DFT results

cubic intermetallic YAg₂Al (space group Fm3̄m, No. 225), (110) face, d_slab = 7.1 Å
functional: GGA-PBEsol
calculated bandgap: 0.00 eV

trigonal Nb₃VGa₂C₂ (niobium vanadium gallium carbide) (space group P3m1, No. 156), (112̄0) face, d_slab = 6.1 Å
functional: HSE
density of states within about 0.2 eV of the Fermi energy: 0.477 states/eV per atom

tetragonal Ga₂SiSe (space group I4̄2d, No. 122)
functional: HSE
average volume per atom: 23.2 Å³/atom

trigonal HgZn₃STe₃ (space group P3m1, No. 156), (112̄0) face, d_slab = 10.6 Å
functional: LDA
conduction band minimum below the vacuum level: 4.24 eV

monoclinic Na₅NpO₆ (sodium neptunium oxide) (space group C2/m, No. 12), neutral O vacancy defect (site 2 of 2), cell size N_atoms = 36
functional: GGA-PBEsol
max. displacement of host atoms: 0.346 Å

monoclinic Ga₂AlPAs₂ (space group Cm, No. 8), As-site Sb, 1 out of 10
functional: HSE
remark: doubtful: it includes the strain energy of another functional's geometry
substitution energy E_sub: 0.78 eV

tetragonal CdZnI₄ (cadmium zinc iodide) (space group P4̄m2, No. 115), I-site Te (next to 2 Cd), 1 out of 16
functional: LDA
remark: doubtful
total magnetization of the cell: 0.302 μ_B
largest atomic spin magnetic moment: 0.193 μ_B

Ta₂Se (tantalum selenide), neutral Ta vacancy defect (14-fold site) in a sheet, cell size N_atoms = 54
functional: HSE
remark: doubtful
vacuum work function: 3.75 eV

orthorhombic AlGa₂N₃ (aluminum gallium nitride) (space group Cmc2₁, No. 36), (100) face, d_slab = 4.7 Å
functional: HSE06@PBE
calculated lowest direct band-gap energy E_dir: 2.690 eV
observed: AlGa2N3 (alloy, P63mc): band gap 4.09 eV (film, photoluminescence peak)

MgZr4InC2 (space group P-6m2), Si substituting for In, 1 in 4
functional: LDA
remark: doubtful: it includes the strain energy of another functional's geometry
substitution energy E_sub: 0.10 eV

Cd8Se3STe4 (space group Pm)
functional: GGA-PBEsol
density: 5.682 g/cm^3
nearest-neighbor distance averaged over all atoms: 2.672 Å
lattice constant a: 7.660 Å
b: 4.433 Å
unit-cell edge length c: 14.68 Å
β (conventional cell): 100.1 °

ScHfZr2 (space group Pnma), (001) surface, 6.4 Å film
functional: HSE
remark: doubtful: it includes the strain energy of another functional's geometry
γ_surf: 1.84 J/m^2

monoclinic Sc₅ZrP₆ (scandium zirconium phosphide) (space group C2/m, No. 12), neutral Sc on the P site (site 2 of 2), cell size N_atoms = 36
functional: HSE
density of states within about 0.4 eV of the Fermi energy: 0.278 states/eV per atom

orthorhombic silver gallate (space group Pna2₁, No. 33), (010) face, d_slab = 14.2 Å
functional: r2SCAN+rVV10+SOC
E_vac − E_VBM: 6.01 eV

tetragonal FrCdP (francium cadmium phosphide) (space group P4/nmm, No. 129)
functional: mBEEF
directionally averaged hole effective mass (harmonic mean): 0.606 m_0

rhombohedral intermetallic Sc₃VRu₄ (space group R3̄m, No. 166), vanadium-site W, 1 out of 4
functional: HSE12s
density of states within about 0.4 eV of the Fermi energy: 0.384 states/eV per atom

orthorhombic intermetallic ZrGa₂ (space group Cmmm, No. 65), (010) face, d_slab = 12.8 Å
functional: GGA-PBEsol
remark: doubtful: the k-mesh, or the interpolation on it, may be too coarse
density of states within about 0.2 eV of the Fermi energy: 0.341 states/eV per atom

orthorhombic TaNbW₂Co₆Ni₆ (space group Imm2, No. 44)
functional: PET-OMat-S (machine-learned potential)
G_VRH: 110.1 GPa
modulus of elasticity (Hill average): 286.0 GPa
maximum phonon frequency at Γ (simulation cell): 287.3 cm^-1
ΔH_mix relative to TaWCo₃Ni₃ (Amm2) and NbWCo₃Ni₃ (Amm2): 0.032 meV per atom
Poisson's ratio (Hill): 0.299
longitudinal sound speed in the polycrystalline material: 5.717 km s⁻¹

tetragonal lead diselenide (space group I4/mcm, No. 140), Pb-site Er, 1 out of 8
functional: r²SCAN
substitution energy E_sub: -3.54 eV

tetragonal intermetallic Zr₂Rh₂In (space group P4/mbm, No. 127), neutral In self-interstitial, cell size N_atoms = 30
functional: GGA-PBEsol
density of states within about 0.4 eV of the Fermi energy: 0.640 states/eV per atom

tetragonal MgMn₅O₈ (magnesium manganese oxide) (space group I4̄m2, No. 119), Mn-site Re (site 1 of 2), 1 out of 10
functional: r²SCAN
remark: not the ground state; doubtful
total magnetization of the cell: 38 μ_B
largest atomic spin magnetic moment: 4.455 μ_B

tetragonal NbVCu₂Ge₄ (niobium vanadium copper germanide) (space group P4mm, No. 99), neutral Cu vacancy defect, supercell size: 32 atoms, reference: pure elements
functional: GGA-PBEsol
ΔEf: 0.67 eV

hexagonal titanium disulphide (space group P6₃mc, No. 186), ultrathin sheet, 2-layer slab
functional: rVV10
E_vac − E_VBM: 5.97 eV

orthorhombic perovskite zinc metagermanate, (100) face, d_slab = 10.1 Å
functional: HSE12s
E_vac − E_VBM: 7.93 eV